DFT results

monoclinic Rb2CaBr4 (C2/m), (001) slab, 8.1 Å thick film by HISS -> ionization energy 6.81 eV
FeGa3 (P42/mnm), Zr substituting for Fe, 1 in 8 by HISS -> theoretical largest E_g near the Fermi energy 0.638 eV, theoretical energy gap between occupied and unoccupied states 0.638 eV
Zn4Al3 (P63/m), neutral Al-on-Zn antisite (next to 3 Al and 9 Zn), 28-atom cell, Al-rich by DFT-r2SCAN -> formation enthalpy 0.23 eV
rhombohedral Y2Pt6P (R-3m), (0001) slab, 5.7 Å thick film by DFT-r2SCAN -> work function 4.88 eV
Mo5S3Se7 (Cm), sheet, 1 layer by r²SCAN+D3(BJ) -> mean NN distance 2.464 angstrom, z_max − z_min of the atomic positions 3.429 angstrom, lattice constant a 3.264 angstrom, unit cell dimension b 28.22 angstrom
trigonal Ti2Rh3Cu (P-3m1), (10-10) slab, 3.7 Å thick film by DFT-r2SCAN -> specific surface energy 2.41 J m⁻²
rhombohedral Mg2LaAu4Zn (R-3m), (11-20) slab, 11.3 Å thick film by HSEsol -> theoretical energy band gap 0.00 eV
BaOsFeO6 (P312), (11-20) surface, 10.2 Å film by DFT-HSE06 (remark: doubtful) -> theoretical energy band gap 1.09 eV
triclinic Pb7Se2Te5 (P-1), tin-for-lead substitution (Sn_Pb) (site 1 of 4), 1-in-14 replacement by AM05 (remark: doubtful: it includes the strain energy of another functional's geometry) -> substitutional energy 0.22 eV
Rb2B2Se7 (P-1), C substituting for B, 1 in 8 by DFT-PBEsol -> substitutional energy 3.43 eV
monoclinic Ni5As2 (C2/c), neutral nickel vacancy (V_Ni) (11-fold site), nickel-rich, 28 atoms/cell by r²SCAN+rVV10 -> formation enthalpy 0.00 eV
hexagonal Co3GaGe2 (P6/mmm), neutral germanium vacancy (V_Ge), 36-atom supercell by r²SCAN+rVV10 (remark: doubtful) -> total spin magnetic moment of the cell 8.723 μ_B
kutnahorite (CaMnC2O6), silver-for-calcium substitution (Ag_Ca), 1-in-4 replacement by PBEsol+DMFT -> maximum PM-phase persistent d-shell moment 4.844 μ_B, highest instantaneous on-site magnetic moment of the d electrons 4.859 μ_B
Co2FeAl (Fm-3m), Ge substituting for Al, 1 in 8 by DFT-r2SCAN -> substitutional energy 0.47 eV
Nb2Si3C5 (P3m1) by MN12-L -> average DOS within approximately ±0.4 eV of the Fermi level 0.335 states/eV per atom
Hf4C2AsTe (P-6m2), (11-20) surface, 6.9 Å film by HSE12s -> average DOS within approximately ±0.2 eV of the Fermi level 0.394 states/eV per atom
orthorhombic FeB (Pnma) by DFT-PBEsol -> average DOS within approximately ±0.2 eV of the Fermi level 0.803 states/eV per atom, spin polarisation in the vicinity of the Fermi level -76.78 %, maximum local spin moment 1.164 μ_B [expt.: ordered moment = 1.1 μB (for Fe, 4 K, magnetisation)]
Na2MgSnSe4 (I-4) by PET-OMat-S (machine-learned potential) (remark: doubtful: it relaxed to a cell whose proportions differ from the given one's by over 8%) -> G_H 8.26 GPa, Hill Young's modulus E_H 22.26 GPa, elastic stiffness c11 42.50 GPa, elastic stiffness c12 21.59 GPa, elastic stiffness c13 22.01 GPa, elastic stiffness c33 22.29 GPa
TaWN (P4/nmm), Sb substituting for Ta, 1 in 8 by WC -> average DOS within approximately ±0.4 eV of the Fermi level 0.269 states/eV per atom
tetragonal Ti3Fe2Pd (P4/mmm), (110) slab, 10.1 Å thick film by EAM (force field) -> specific surface energy 1.68 J m⁻²
hexagonal Ti4CrAlN2 (P-6m2), (11-20) slab, 7.3 Å thick film by DFT-HSE06 (remark: doubtful) -> maximum local spin moment 3.873 μ_B
Zr3PdCu2Al3 (P31m), neutral Zr-on-Cu antisite, 27-atom cell by OFR2 -> average DOS within approximately ±0.4 eV of the Fermi level 0.620 states/eV per atom
monoclinic Nb4Ru5Co (C2/m), (110) slab, 11.9 Å thick film by DFT (LDA) -> theoretical energy band gap 0.00 eV
orthorhombic In4GaAsSb4 (Imm2), (010) slab, 9.0 Å thick film by PET-MAD-S 1.6 (machine-learned potential) -> specific surface energy 0.48 J m⁻²